| crystal | symmetry | system | measured | theory | result |
|---|---|---|---|---|---|
| monoclinic BaSbCl | Cc | +1.5% uniaxial deformation along [010] | - | GGA-PBE | lowest optical phonon at the zone centre (negative if imaginary) 25.90 cm⁻¹ |
| trigonal TaNb₂C₃ (tantalum niobium carbide) | P-3m1 | - | - | SevenNet-0 (machine-learned potential) | lowest optical phonon at the zone centre (negative if imaginary) 83.43 cm⁻¹ |
| ZrTe₂ (zirconium telluride) | - | free-standing 2D crystal, lattice fixed to that of TiTe₂ | - | DFT-LDA | lowest optical phonon at the zone centre (negative if imaginary) 94.13 cm⁻¹ |
| rhombohedral PbNi₃SnS₂ (lead nickel tin sulfide) | R-3m | - | - | SevenNet-l3i5 (machine-learned potential) | lowest optical phonon at the zone centre (negative if imaginary) 55.92 cm⁻¹ |
| orthorhombic AgMgPO₄ | Cmcm | - | - | MACE-MPA-0+D3(BJ) (machine-learned potential) | lowest optical phonon at the zone centre (negative if imaginary) 62.54 cm⁻¹ |
| InB3P4 | R3m | - | - | PET-OMAD-S (machine-learned potential) | lowest optical phonon at the zone centre (negative if imaginary) 21.35 cm⁻¹ |
| trigonal OsCoNiSi₆ (osmium cobalt nickel silicide) | P3m1 | - | - | MACE-MPA-0 (machine-learned potential) | lowest optical phonon at the zone centre (negative if imaginary) 65.96 cm⁻¹ |
| rhombohedral AlBiO₃ | R3c | - | - | r2SCAN meta-GGA | lowest optical phonon at the zone centre (negative if imaginary) 76.57 cm⁻¹ |
| 3R-RhCuO₂ | - | shear strain of +2.25% between the [0001] and [1-100] directions | - | GGA-PBEsol | lowest optical phonon at the zone centre (negative if imaginary) 135.3 cm⁻¹ |
| orthorhombic ordered Cd₀.₅Zn₀.₅F₂ | Cmmm | under 9 GPa | - | PBEsol+D3 | lowest optical phonon at the zone centre (negative if imaginary) -117.6 cm⁻¹ |
| cubic CdF₂ | - | lattice fixed to that of CaF₂ | unstrained CdF2 (Fm-3m): electronic permittivity 2.4, refractive index 1.56 (at 589 nm, 298 K) | r2SCAN meta-GGA | lowest optical phonon at the zone centre (negative if imaginary) 205.0 cm⁻¹; mean electronic relative permittivity 2.646; long-wavelength refractive index (mean over directions) 1.627; birefringence (extraordinary less ordinary index) 0.000 |
| orthorhombic AlInPSb | Pmm2 | -1% uniaxial deformation along [001] | - | PET-OMAD-S+D3(BJ) (machine-learned potential) | lowest optical phonon at the zone centre (negative if imaginary) 54.99 cm⁻¹ |
| cubic ordered Ge₀.₁₂₅Si₀.₈₇₅ | P-43m | biaxially strained by -1.2% in the (001) plane | - | GGA-PBE | lowest optical phonon at the zone centre (negative if imaginary) 114.6 cm⁻¹ |
| triclinic V₄HCl | P-1 | - | - | PET-OMat-S (machine-learned potential) | lowest optical phonon at the zone centre (negative if imaginary) -445.4 cm⁻¹ |
| In2Ga2AlSb5 | R3m | -0.75% biaxial strain in the (0001) plane | - | r2SCAN meta-GGA | lowest optical phonon at the zone centre (negative if imaginary) 28.34 cm⁻¹ |
| Al4Sb3N | P-43m | - | - | GGA-PBEsol | lowest optical phonon at the zone centre (negative if imaginary) 58.87 cm⁻¹ |